- rhombohedral Ag9Al5In (R3): PET-OMAD-S (machine-learned potential) (remark: without LO-TO splitting) top optical phonon 298 cm⁻¹
- tetragonal Ca2TeSe2 (I4/mmm): r²SCAN onset of strong absorption (10 per μm) 2.071 eV, reflectance at 589 nm 31.01 %, refractive index at 589 nm 3.435, extinction coefficient at 589 nm 0.499, refractive index at 193 nm 1.742, extinction coefficient at 193 nm 1.685
- rhombohedral TiCuB (R3m): PET-OMat-S (machine-learned potential) volume 12 Å³ per atom
- rhombohedral CrNiCo4Al2 (R-3m): PBEsol net moment 0.7 μB per atom
- Fe3Si (Fm-3m), -1.2% uniaxial strain along [001]: HSE06 net moment 2.0 μB per atom [measured: unstrained Fe3Si (D0_3, Fm-3m): saturation moment per atom 1.27 μB (6.5 K, bulk, prepared at 800 C)]
- orthorhombic SnClI (Pnma): HSE06 mean electron mass 0.47 electron masses
- rhombohedral Pd3Cu2In2 (R-3m), +0.5% biaxial strain in the (0001) plane: SevenNet-0 (machine-learned potential) energy relative to the unstrained cell 0.574 meV/atom, mean in-plane stress, positive in tension 1.113 GPa
- tetragonal Ti3Cu5 (P4/mmm): PBEsol net moment 0.1 μB per atom
- CuIn6Sb2 (P-62m), P-62m order with 50% unlike pairs: r²SCAN density of states within about 0.4 eV of the Fermi level 0.421 states/eV per atom
- triclinic C2H9N5O7 (P-1): r2SCAN+D3(BJ) (remark: doubtful) lattice constant a 3.611 Å [measured: a = 3.713, b = 9.097, c = 12.626 Å (single crystal, 173 K, single-crystal X-ray diffraction, on the paper's own axes)]
- trigonal SnTiPtSe6 (P312): r2SCAN+D3(BJ) lattice constant a 6.394 Å, lattice constant c 6.111 Å, density 6.412 g/cm³, mean distance to the nearest neighbour 2.550 Å
- tetragonal AGSe (P4_2/m): HSE06 density 3.999 g/cm³, mean distance to the nearest neighbour 2.451 Å, lattice constant a 6.642 Å, lattice constant c 6.316 Å, mean distance from the Ag site to its 2 nearest neighbours 2.499 Å [measured: AgGaSe2 (I-42d): density 5.71 g/cm³ (single crystal)]
- Pb4MnSe2Te3 (I4mm), +2.4% biaxial strain in the (001) plane: PBEsol+U (remark: not the ground state) largest spin moment on one atom 4.614 μB
- rhombohedral KHfTe2 (R3m): TM energy of formation -0.9 eV per atom
- Y2O2Te (I4/mmm): HSE06 calculated smallest direct gap 3.104 eV
- ScZr4TiPb4 (P4/m): PBEsol (remark: without LO-TO splitting) top optical phonon 234 cm⁻¹
- tetragonal Hf3NiRh2 (P4/mmm): HSEsol calculated band gap 0.0 eV
- Zr7TaSi8 (Cm): PET-OMAD-S (machine-learned potential) shear modulus (Hill average) 91.90 GPa, Young's modulus (Hill average) 226.7 GPa, Poisson's ratio (Hill average) 0.233, longitudinal speed of sound in a polycrystal 6.427 km/s, transverse speed of sound in a polycrystal 3.791 km/s, elastic Debye temperature 486.9 K
- 3R-indium monoselenide, +2% uniaxial strain along [1-100]: r2SCAN+D3(BJ) volume 30 Å³ per atom
- elpasolite cesium silver antimony chloride: evGW0@r2SCAN calculated band gap 2.6 eV
- tetragonal WGe (P4/nmm): SCAN density of states within about 0.2 eV of the Fermi level 0.189 states/eV per atom, mean Fermi velocity 4.629 10⁵ m/s
- orthorhombic ordered Hf0.25Ti0.75Si (Pmmm), -3% uniaxial strain along [100], other dimensions held: vdW-DF-cx (remark: doubtful: the differences between the cells may be largely numerical noise or rounding) density of states within about 0.2 eV of the Fermi level 0.568 states/eV per atom
- rhombohedral manganese tribromide (R-3), no spin: vdW-DF-cx (remark: doubtful: it includes the strain energy of another functional's geometry) energy relative to the ferromagnetic start 1111 meV per Mn atom
- IrCu3Al3 (R3m): HSE06 energy of formation -0.3 eV per atom
- trigonal PdAu5Ga2Bi2 (P3m1): PBEsol energy of formation -0.1 eV per atom
- Co2NiIn3 (P4/mmm): TM density of states within about 0.2 eV of the Fermi level 0.490 states/eV per atom, spin polarisation near the Fermi level 2.36 %, largest spin moment on one atom 0.790 μB
- tetragonal CsMg4SbAs2 (P4/mmm): rSCAN calculated band gap 1.4 eV
- tetragonal Mo2Au (I4/mmm), at 10 GPa: PET-OMAD-S (machine-learned potential) volume 15 Å³ per atom
- rhombohedral Pb2Mg5S4Se3 (R3m): MS1 (remark: doubtful: it includes the strain energy of another functional's geometry) energy of formation -1.1 eV per atom
- monoclinic AsS3F (Pc): rev-vdW-DF2 (remark: doubtful: it relaxed to a cell whose proportions differ from the given one's by over 8%) hole mass (harmonic mean over directions) 0.270 m_e
- tetragonal CaPbMo2O8 (I-4): SevenNet-l3i5 (machine-learned potential) volume 15 Å³ per atom
- TaNbTe8 (P422): TPSS (remark: doubtful: it includes the strain energy of another functional's geometry) energy of formation -0.3 eV per atom